Calculated properties

With rev-vdW-DF2, we obtain for a (100) film of SnP (about 12 Å thick, with Ge for the outermost Sn) a workfunction of 5.29 eV.

With WC, we obtain for the (1 0 0) surface of WAs2 [C2/m, monoclinic] (4.0 Å film) a workfunction of 4.59 eV.

Experiment gives In (tetragonal, In type, I4/mmm) a work function of 4.08 eV. With r2SCAN+rVV10, we obtain for the (0001) surface of In [P6_3/mmc, hexagonal] (13.8 Å film) a workfunction of 4.04 eV.

Experiment gives AlNi (CsCl structure (B2), Pm-3m) a work function of 4.81 eV ((110) face, photoemission low-energy cutoff). Calculations on the (0 0 1) surface of AlNi [P2_13, cubic] (9.3 Å film) with PBE yield a workfunction of 4.35 eV.

In experiments on the (110) surface of Fe (Im-3m), the work function is 5.05 eV (bcc, single crystal, (110) face). With PBEsol, we obtain for the (1 1 0) surface of alpha-Fe (7.9 Å film) a workfunction of 4.97 eV.

With PBE+D3(BJ), we obtain for a sheet of SnMoS4 [Pmmn] (1 layer) a workfunction of 5.87 eV.

Calculations on the (010) surface of ZrTi2N3 [Immm] (8.8 Å film) with PBE yield a workfunction of 2.60 eV.

Calculations on a (110) film of TaC (about 8 Å thick) with optB88-vdW yield a workfunction of 4.49 eV.

Calculations on a 2D slab of SbGaSe2Te [C2/m, monoclinic] (1 layer) with LDA yield a workfunction of 5.54 eV.

Calculations on the (1 1 0) surface of Sn2Cd2Ni3 [C2/m, monoclinic] (3.9 Å film) with LDA yield a workfunction of 4.34 eV.

Calculations on the (1 0 0) surface of WP2 [Cmc2_1, orthorhombic] (9.5 Å film) with r²SCAN yield a workfunction of 4.87 eV.

With PBE, we obtain for the (10-10) surface of NiAu [R-3m] (4.9 Å film) a workfunction of 5.16 eV.

Experiment gives NbSi2 (P6222) a work function of 4.19 eV (298 K). Calculations on the (0001) surface of C40 NbSi2 [P6_422, hexagonal] (4.4 Å film) with PBEsol yield a workfunction of 4.41 eV.

Calculations on the (0 1 0) surface of NbTa2P3 [Amm2, orthorhombic] (4.9 Å film) with r²SCAN (remark: doubtful: the cell's symmetry or starting geometry may have kept it from a lower structure) yield a workfunction of 4.30 eV.

Calculations on the (1 1 0) surface of Ru2CrZr [P4/mmm, tetragonal] (8.9 Å film) with RPBE yield a workfunction of 3.62 eV.

Calculations on the (1 0 0) surface of CuCoSi2 [Pmn2_1, orthorhombic] (12.0 Å film) with PBE yield a workfunction of 4.70 eV.